Calculated properties

According to r²SCAN, orthorhombic silicon(IV) oxide (SiO2) [#19] has a mean atomic volume of 14.4 A^3/atom. In experiments on it, the volume is 15.57 Å³/atom (diffraction).
According to PET-OMAD-S (machine-learned potential), orthorhombic Cu4Hf3Si4 [#71] has a mean atomic volume of 14.3 A^3/atom.
According to rMS-RPBEl, trigonal PtNbHfS6 [#156] has a N(E) within ~0.4 eV of EF of 0.236 states/eV per atom.
At the r²SCAN level, the (1 0 0) orthorhombic Al4AgNiCo2 surface [#65] (15.1 Å film) shows an average distance from each atom to its closest neighbor of 2.470 angstrom, a distance between the top and bottom atomic planes of the slab of 14.42 angstrom and a minimum distance between any two atoms of 2.392 angstrom.
At the PBEsol level, a neutral Zr vacancy (site 1 of 2) in Zr6Pb2O [P4/mnc] (36-atom cell, from the pure elements) shows an E_form of 1.53 eV.
At the HSE06+D3 level, InGa2Te2Se [Cm] shows a mean atomic volume of 31.1 A^3/atom.
At the r²SCAN level, LaTiSi [P4/nmm] shows a lattice parameter a of 4.161 angstrom, a unit cell dimension c of 7.882 angstrom, a density of 5.230 g/cm^3, an average distance from each atom to its closest neighbor of 2.820 angstrom and a mean interatomic distance between titanium and its 8 nearest neighbouring atoms of 2.801 angstrom.
At the r²SCAN level, Mg2Cd4Se3S2Te [Cm] shows a formation energy of -0.95 eV/atom.
At the r²SCAN level, W replacing Nb (site 2 of 2) in monoclinic Ti2Si3Nb2C7 [#8] (1 in 6) shows a N(E) within ~0.4 eV of EF of 0.291 states/eV per atom.
According to vdW-DF3-opt2, the (010) surface of Sc4CP2 [Pbam] (5.2 Å film) has a N(E) within ~0.2 eV of EF of 1.127 states/eV per atom.
At the PBEsol level, orthorhombic RhIr2Cr [#40] shows a N(E) within ~0.2 eV of EF of 0.844 states/eV per atom, a DOS spin polarization near EF of 21.01 % and a maximum local spin moment of 0.557 μ_B.
According to TM, the (11-20) trigonal Al3GaP3As surface [#156] (3.9 Å film) has a theoretical Eg of 2.16 eV.
At the PET-OMAD-S (machine-learned potential) level, W replacing Mo (8-fold site) in monoclinic Ru7Mo3Nb4 [#10] (1 in 6) shows a ΔE_sub of -0.13 eV.
At the WC level, tetragonal Ni8Rh4W3Nb [#139] (remark: doubtful: it includes the strain energy of another functional's geometry) shows a formation energy of -0.12 eV/atom.
According to r²SCAN, Ag replacing Hf in cotunnite hafnium(IV) oxide [#62] (1 in 8) has a ΔE_sub of 13.08 eV.
According to vdW-DF-cx, the (0 1 0) orthorhombic GaIn4Te5 surface [#71] (12.3 Å film) (remark: doubtful) has a N(E) within ~0.2 eV of EF of 0.326 states/eV per atom.
At the r²SCAN+SOC level, a neutral Nb-on-Hf antisite defect (site 2 of 2) in orthorhombic NbZrHf2N4 [#25] (32-atom cell, from the pure elements) (remark: doubtful: it includes the strain energy of another functional's geometry) shows an E_form of 1.38 eV.
At the SG4 level, the (0001) hexagonal Ga3InAg3 surface [#194] (7.1 Å film) shows a WF of 4.18 eV.
At the r²SCAN level, W substituting for Ta (next to 6 N) in Ta2Nb4CN5 [Pmm2] (1 in 8) shows a N(E) within ~0.4 eV of EF of 0.252 states/eV per atom.
According to r²SCAN+D3(BJ), a sheet of monoclinic SnSb3Te6 [#8] (1 layer) has a WF of 4.87 eV.
According to PET-OMAD-S (machine-learned potential), tetragonal Sn2AuPtSr [#129] (remark: without LO-TO splitting) has a highest-frequency Γ mode without LO–TO splitting of 192 cm-1.
According to r²SCAN, Al replacing Zn (next to 8 Ca) in monoclinic Zn5AuCa6 [#12] (1 in 15) has a ΔE_sub of -0.01 eV.
At the r²SCAN level, triclinic Mo2V9ZrSi4 [#1] (far pair) shows a shortest Zr···Zr pair distance d_min of 4.351 angstrom.
At the MACE-MPA-0 (machine-learned potential) level, a neutral N vacancy (site 4 of 4) in Sn3Ge2SiN8 [R3m] (56-atom cell, from the pure elements) shows an E_form of 1.36 eV.